Task: estimate the mBEEF result for Cs₄RbCuO₂S in P4/mmm, tetragonal.
Answer: volume per atom 36 A^3/atom

Experimentally, unstrained MgSiAs2 (I-42d) has a band gap of 1.83 eV.
Q: What does HSE give for chalcopyrite MgSiAs2 in I-42d (+1.8% shear strain between [001] and [100])?
A: The computed direct band gap is 1.792 eV.

Task: estimate the LDA result for Mg₂LiCuV₂O₈ in Amm2, orthorhombic (remark: doubtful).
Answer: m_h* (harmonic average over directions) 2.611 m_e

Q: What does GGA-PBEsol give for the sodium indium oxide NaInO₂ in P6₃/mmc, hexagonal (on the lattice of NaYO2) (remark: without LO-TO splitting)?
A: The highest-frequency Γ mode without LO–TO splitting is 452 cm^-1.

Q: What does sX-LDA give for GaAl3Sb4 in P-4m2?
A: The computed direct band gap is 1.185 eV.

Task: estimate the EV93 result for CdHe₂HfF₆ in Fm-3m, cubic (on the lattice of CdHe2TiF6).
Answer: average ε_∞ 2.083, direction-averaged n(0) 1.443 and double refraction (n_e − n_o) 0.000

Q: What does r²SCAN give for Si₂CN₄ in Aea2, orthorhombic?
A: The ΔE_f is -0.8 eV atom⁻¹.

Task: estimate the GGA-PBEsol result for Ti2Sn in P63/mmc (+1.5% biaxial strain in the (0001) plane).
Answer: average DOS within approximately ±0.2 eV of the Fermi level 0.636 states/eV per atom, elastic strain energy 7.724 meV atom⁻¹ and mean in-plane stress σ_∥ (positive = tensile) 4.427 GPa

Task: estimate the r²SCAN result for GaAl₅N₅P in P3m1, trigonal.
Answer: average DOS within approximately ±0.4 eV of the Fermi level 0.075 states/eV per atom

Task: estimate the r²SCAN result for Rb₂Ga₂SiGe in P-6m2, hexagonal (+3% biaxial strain in the (0001) plane).
Answer: elastic strain energy 19.34 meV atom⁻¹ and mean in-plane stress σ_∥ (positive = tensile) 3.250 GPa

Q: What does HISS+SOC give for NaPCO in R-3?
A: The computed direct band gap is 4.580 eV.

Q: What does EV93 give for the scandium nickel arsenide ScNiAs in F-43m, cubic?
A: The average ε_∞ is 17.02, the direction-averaged n(0) is 4.126 and the double refraction (n_e − n_o) is 0.000.

Q: What does r²SCAN give for the Mg-Sc-In compound Mg₂ScIn in P4/mmm, tetragonal?
A: The computed energy gap is 0.0 eV.

Task: estimate the rev-vdW-DF2 result for the aluminum telluride AlTe in R3m, rhombohedral (at 8 GPa) (remark: without LO-TO splitting).
Answer: highest-frequency Γ mode without LO–TO splitting 484 cm^-1

Q: What does LDA give for InAl₅N₄As₂ in R3, rhombohedral (+2.4% biaxial strain in the (0001) plane)?
A: The elastic strain energy is 13.79 meV atom⁻¹ and the mean in-plane stress σ_∥ (positive = tensile) is 5.789 GPa.

Task: estimate the HISS+SOC result for Mo4GaGe in P4/mmm.
Answer: computed energy gap 0.0 eV